Simulation summary

Formula & Symmetry & System & Functional & Remark & Result & experiment \\
\hline
Rb2ZrF6 & P-3m1 & - & r²SCAN+rVV10 & - & volume 16.6 Å³/atom & volume = 17.60 Å³/atom (diffraction) \\
Eu$_2$TiO$_4$ & I4/mmm, tetragonal & - & DFT-PBE & - & largest atomic moment 6.49 μB; magnetisation 1.71 T; size of the spin polarisation at Fermi level 90 %; lead of parallel spins over the best other order 8 meV per magnetic atom & - \\
PtI$_2$ & C2/m, monoclinic & - & r²SCAN+rVV10 & - & magnetic moment 0.00 μB/atom & - \\
NpNH & P4/nmm, tetragonal & - & DFT (r2SCAN) & - & density 10.41 g/cm³; cohesive energy 4.99 eV/atom & - \\
Rb$_2$HfF$_6$ & P$\bar{3}$m1, trigonal & - & r²SCAN+rVV10 & - & formation energy -3.74 eV/atom & - \\
LiRhF$_6$ & R$\bar{3}$, rhombohedral & - & DFT (r2SCAN) & - & largest atomic moment 0.99 μB; magnetisation 0.00 T & - \\
TiPd$_2$ & I4/mmm, tetragonal & - & DFT (r2SCAN) & - & density 9.48 g/cm³; energy above competing phases -6 meV/atom; cohesive energy 4.94 eV/atom; states at Fermi level 0.65 per eV per atom & - \\
Li11Sb2N7 & P1 & - & r²SCAN+rVV10 & - & volume 10.3 Å³/atom & - \\
Ca2LuNbO6 & P21/c & - & DFT-PBE & - & magnetic moment 0.00 μB/atom & - \\
ThPbBi & P4/nmm, tetragonal & - & r²SCAN+rVV10 & - & shear modulus 27 GPa; Young's modulus 73 GPa & - \\
Rb$_2$PbO$_3$ & Cmc2$_1$, orthorhombic & - & DFT-PBE & - & density 5.50 g/cm³; energy above competing phases -48 meV/atom; cohesive energy 3.50 eV/atom & Rb2PbO3 (Pnma): density = 5.69 g/cm³ (directly measured, not X-ray density) \\
SrCrO2 & Cmcm & - & r²SCAN+U & - & formation energy -2.50 eV/atom & - \\
HgSnSr2Te4 & P4/mmm, No. 123 & - & hybrid DFT (HSE06) & - & density 6.10 g/cm³; energy above competing phases 123 meV/atom & - \\
Na$_5$InS$_4$ & P2$_1$2$_1$2, orthorhombic & - & r²SCAN+rVV10 & - & theoretical least direct gap 2.51 eV & - \\
CsCuCl$_2$ & I4/mcm, tetragonal & - & HSE06 with spin-orbit coupling & - & theoretical band gap 4.32 eV & - \\
Lu$_2$GeO$_5$ & C2/c, monoclinic & - & DD-r²SCANH with spin-orbit coupling & - & excess of the least direct gap over the band gap by DD-r2SCANH 0.00 eV & - \\
Cu$_4$Zn$_3$ & C2/m, monoclinic & - & DFT (r2SCAN) & - & shear modulus 40 GPa; Young's modulus 108 GPa & - \\
BaSnCl$_6$ & P6$_3$/m, hexagonal & - & r²SCAN+rVV10 & - & volume 29.4 Å³/atom & - \\
MgRu2O6 & P42/mnm & - & DFT (r2SCAN) & - & largest atomic moment 1.26 μB; magnetisation 0.00 T; lead of parallel spins over the best other order -224 meV per magnetic atom & - \\
As2O3 & Pnn2 & - & r²SCAN+D4 & - & theoretical band gap 1.68 eV & As2O3 (phase not stated): band gap = 4.0 eV \\
TiCo & Pm-3m & - & DFT-PBEsol & the magnetic order is undecided & magnetic moment 0.36 μB/atom & - \\
Pa$_2$NiSbP & P6$_3$/mmc, hexagonal & - & DFT (r2SCAN) & - & density 10.55 g/cm³; cohesive energy 5.58 eV/atom; states at Fermi level 0.148 per eV per atom & - \\
FeTiO$_3$ & P4$_2$/nmc, tetragonal & - & r²SCAN+U & - & magnetic moment 0.00 μB/atom & - \\
V$_2$Ni$_7$Rh & Pm, monoclinic & - & DFT-PBE & - & magnetic moment 0.00 μB/atom & - \\
La2Fe3Co2Ni12 & R-3m & - & DFT (r2SCAN) & - & magnetic moment 0.95 μB/atom & - \\
LaCu5Si3 & Cmcm & - & DFT (r2SCAN) & - & magnetic moment 0.00 μB/atom & - \\
K2PdBr4 & P4/mmm & - & optB86b-vdW & - & magnetic moment 0.00 μB/atom & - \\
CaGeN$_2$ & I$\bar{4}$2d, tetragonal & - & r²SCANh & - & formation energy -0.80 eV/atom & - \\
LaMo$_4$O$_{12}$ & Im$\bar{3}$m, cubic & no spin & DFT (r2SCAN) & - & volume 13.4 Å³/atom & - \\
TlBiFe$_2$O$_5$ & P4/mmm, tetragonal & - & DFT (r2SCAN) & - & magnetisation μ0M in r2SCAN 0.00 T & - \\
CaHfF$_6$ & Fm$\bar{3}$m, cubic & - & PBE0 & - & theoretical least direct gap 10.28 eV; density 3.56 g/cm³; energy above competing phases -39 meV/atom & - \\
Co$_2$Rh$_4$GaAl & R$\bar{3}$m, rhombohedral & transition: Curie & PBE force theorem & - & Curie-Weiss temperature by the force theorem 735 K; magnon bandwidth by the force theorem 154 meV; spin-wave stiffness by the force theorem 673 meV Å² & - \\